First-principles data

niobium metal [Fddd] was studied in GAM, where its mean atomic volume equals 18.5 A^3/atom. Experimentally, Nb (Im-3m) has a volume of 17.98 Å³/atom (diffraction).
NaSrIrH6 [F-43m] was studied in DFT-LDA, where its E_f equals -0.78 eV atom⁻¹.
RbKAuAs [Ama2] was studied in r2SCAN+SOC, where its mean atomic volume equals 31.2 A^3/atom.
Ca3GaO [Pm-3m] (-0.8% biaxial strain in the (001) plane) was studied in HSEsol (remark: doubtful), where its lowest zone-center optical phonon frequency (negative if imaginary) equals 114.4 cm⁻¹.
Within HSE, Sr2IrCd [Cm] (+2.25% biaxial strain parallel to (001)) is found to have a near-Fermi-level density of states (DOS, window half-width ≈ 0.2 eV) of 0.613 states/eV per atom, an average band velocity magnitude at EF of 4.471 10⁵ m/s, a strain energy per atom of 10.95 meV atom⁻¹ and a ⟨σ∥⟩ (tension positive) of 2.203 GPa.
Hf2SnTiO8 [Cmm2] was studied in WC, where its calculated E_gap equals 2.20 eV.
LaTlO3 [P6_3/mmc] (in the LaInO3 lattice) was studied in r²SCAN (remark: without LO-TO splitting), where its highest phonon wavenumber at q = 0 (without LO–TO splitting) equals 611 cm⁻¹.
FrIrF6 [R-3] was studied in r²SCAN (remark: doubtful: two programs disagree under PBEsol), where its mean atomic volume equals 18.5 A^3/atom.
Sn2PbGeSe2Te2 [Pm] (-1.6% biaxial strain parallel to (001)) was studied in r2SCAN+rVV10, where its strain energy per atom equals 3.778 meV atom⁻¹ and its ⟨σ∥⟩ (tension positive) equals -1.344 GPa.
Cu2MgSiTe4 [I-42m] was studied in PET-OMat-S (machine-learned potential) (remark: without LO-TO splitting), where its highest phonon wavenumber at q = 0 (without LO–TO splitting) equals 347 cm⁻¹.
Within GGA-PBEsol, InGa2AlSb4 [I-4] (+3% uniaxial strain along [110], other dimensions held) is found to have a lowest zone-center optical phonon frequency (negative if imaginary) of 50.99 cm⁻¹.
CaLaRhNi [Amm2] was studied in HISS, where its calculated E_gap equals 0.00 eV.
rutile germania [P4_2/mnm] was studied in SOGGA11, where its mean atomic volume equals 9.5 A^3/atom. Experimentally, it has a volume of 9.26 Å³/atom (diffraction).
Within PET-OMat-S+D3(BJ) (machine-learned potential), In8As7Sb [P-4m2] is found to have a single-crystal elastic constant C44 of 32.89 GPa, a Voigt-Reuss-Hill Poisson ratio ν_VRH of 0.296, an empirically estimated Vickers hardness of 3.668 GPa, an aggregate compressional wave velocity VP of 3.892 km s⁻¹, a polycrystalline transverse sound velocity of 2.096 km s⁻¹ and a ΘD (elastic) of 225.8 K.
MgHfIr2 [Immm] was studied in r2SCAN+SOC, where its near-Fermi-level density of states (DOS, window half-width ≈ 0.4 eV) equals 0.158 states/eV per atom.
Within r²SCAN, Mn2FeNi [Pmm2] (remark: doubtful: a missing or small moment may come from starting with too little spin, or none) is found to have an E_f of 0.44 eV atom⁻¹.
Within r²SCAN, Ti6AgAu [Pm-3] is found to have a mean atomic volume of 16.6 A^3/atom.
fluorite-type Al2Cu was studied in PET-OMAD-S (machine-learned potential), where its ΘD (elastic) equals 475.6 K. Experiment gives Al2Cu (I4/mcm) a Debye temperature of 402 K (single crystal, from elastic constants, pulse-echo-overlap elastic constants at 4.2 K).
Within PET-MAD-S 1.6 (machine-learned potential), ordered Ga0.25Al0.75As [R3m] is found to have a mean atomic volume of 22.9 A^3/atom.
Within r2SCAN+rVV10, Mn3Ge [Fm-3m] is found to have a calculated E_gap of 0.00 eV. As measured, Mn3Ge (phase not stated) has a band gap of 0 eV (a metal, no gap).
Within optB88-vdW, ZnRh2O4 [Fd-3m] is found to have a calculated E_gap of 0.99 eV. Experimentally, it has a band gap of 2.2 eV (spinel, approximate value).
Within r2SCAN+D3(BJ), CaZn2SO6 [R-3] is found to have a lowest zone-center optical phonon frequency (negative if imaginary) of 121.3 cm⁻¹, an average electronic part of the relative permittivity of 3.458, a n_avg (long-wavelength limit, mean over directions) of 1.860 and a double refraction (ne − no) of -0.148.
ZrNiCuAl [F-43m] (+1.5% biaxial strain in the (001) plane, other dimensions held) was studied in r²SCAN, where its nearest-neighbor distance averaged over all atoms equals 2.685 angstrom, its shortest Cu–neighbor distance in the first coordination shell equals 2.685 angstrom and its longest Cu–X distance (X = first-shell neighbor) equals 2.685 angstrom.
Within DFT-LDA, BaPdSn [P63/mmc] is found to have an E_f of -0.65 eV atom⁻¹.